Calculated properties

Within N12, fluorite-type PtGa2 [Fm-3m] is found to have an average volume per atom of 17.3 A^3/atom. When it is measured, the volume is 17.21 Å³/atom (diffraction).
Within r2SCAN, NaCN [Pnma] is found to have an electron band mass of 1.68 m_e.
Within r2SCAN, a (101) film of Fe8N (about 8 Å thick) is found to have an E_vac − E_F of 4.76 eV.
Within HSE06, a (0001) slab of Fe2Co3 [R-3m] (12.1 Å film) (remark: doubtful: it includes the strain energy of another functional's geometry) is found to have a surface energy per unit area of 2.55 J m⁻².
Within r²SCAN+D3(BJ)-ATM, the (001) surface of Sc5S2 [C2/c] (6.2 Å film) is found to have an E_vac − E_F of 3.32 eV.
Within LDA, K2PtTeSe [C2/m] is found to have a directionally averaged hole effective mass (harmonic mean) of 1.417 m_e.
aluminum antimonide (AlSb) [P4_2/mnm] was studied in r2SCAN, where its electron band mass equals 0.23 m_e. In experiments on AlSb (F-43m), the electron mass is 0.3 m_e (optical).
Within PBEsol, Hg substituting for Zn (next to 6 Cu and 6 Zn) in Cu4Zn5 [I4/mmm] (1 in 15) is found to have a substitutional energy of 0.67 eV.